DFT results

Within PBEsol, ZrWAl6 (space group C2/m) is found to have a density of states within about 0.2 eV of the Fermi level of 0.285 states/eV per atom. Within PBE, MgZn₃O₄ (space group P3m1, No. 156) (+1.2% biaxial strain parallel to (0001)) (remark: without LO-TO splitting) is found to have a top optical phonon of 559 cm⁻¹. Within PET-MAD-S 1.6 (machine-learned potential), lithium zinc phosphide (space group F4̄3m, No. 216) is found to have a volume of 16 Å³ per atom. As measured, it has a volume of 16.08 Å³/atom (diffraction). Within PBE, RuCoAl₂ (space group Fm3̄m, No. 225) (uniaxial strain ε = -1.6% along [111]) is found to have a lowest optical phonon at the zone centre (negative if imaginary) of 213.6 cm⁻¹. WReS₃Te (space group P2₁/m, No. 11) was studied in LDA, where its density of states within about 0.4 eV of the Fermi level equals 0.381 states/eV per atom. Hg2SSe (space group P-4m2) was studied in PBE, where its bulk modulus equals 46 GPa. Re₃VS₅Se₃ (space group P3m1, No. 156) was studied in optB86b-vdW, where its net moment equals 0.0 μB per atom. Within PBE, GePb3C3Sn (space group Pm) (+1% biaxial strain in the (100) plane) is found to have a theoretical band gap of 0.0 eV. Within HSE06, Sc₂TeSe (space group P3m1, No. 156) is found to have a theoretical band gap of 0.0 eV. Within r2SCAN, wurtzite CdSe (space group P63mc) (remark: without LO-TO splitting) is found to have a top optical phonon of 185 cm⁻¹. Within r2SCAN, NaPt₂S₃ (space group R3̄m, No. 166) is found to have a hole mass (harmonic mean over directions) of 1.159 m_e. nickel (space group Fm3̄m, No. 225) was studied in LDA, where its density of states within about 0.2 eV of the Fermi level equals 1.687 states/eV per atom, its mean Fermi velocity equals 2.813 10⁵ m/s, its spin polarisation near the Fermi level equals -78.86 % and its largest spin moment on one atom equals 0.639 μB. In the lab, Ni (Fm-3m) shows an ordered moment of 0.62 μB (for Ni, neutron scattering).